LiOsO3 (R-3c) | r2SCAN meta-GGA | volume 10 Å³/atom
Mg2Zn2SnGe3O12 (R3) | MACE-MPA-0 (machine-learned potential) | volume 11 Å³/atom
Al4P3As (R3m) | DFT (PBE) | volume 21 Å³/atom
In2BN3 (Cmc21) | PET-MAD-S 1.6 (machine-learned potential) | volume 11 Å³/atom
CsKNb2O6 (P4/mmm) | DFT (PBEsol) | volume 13 Å³/atom
hafnium(IV) oxide (HfO2) (P42/nmc) | r2SCAN meta-GGA | volume 11 Å³/atom; vs measured: HfO2 (P21/c): volume = 11.53 Å³/atom (diffraction)
Re3S4Cl (P-1) | MACE-MPA-0+D3(BJ) (machine-learned potential) | volume 20 Å³/atom
In3Ga3Se4Te2 (Cm) | PBE+D3(BJ) | volume 29 Å³/atom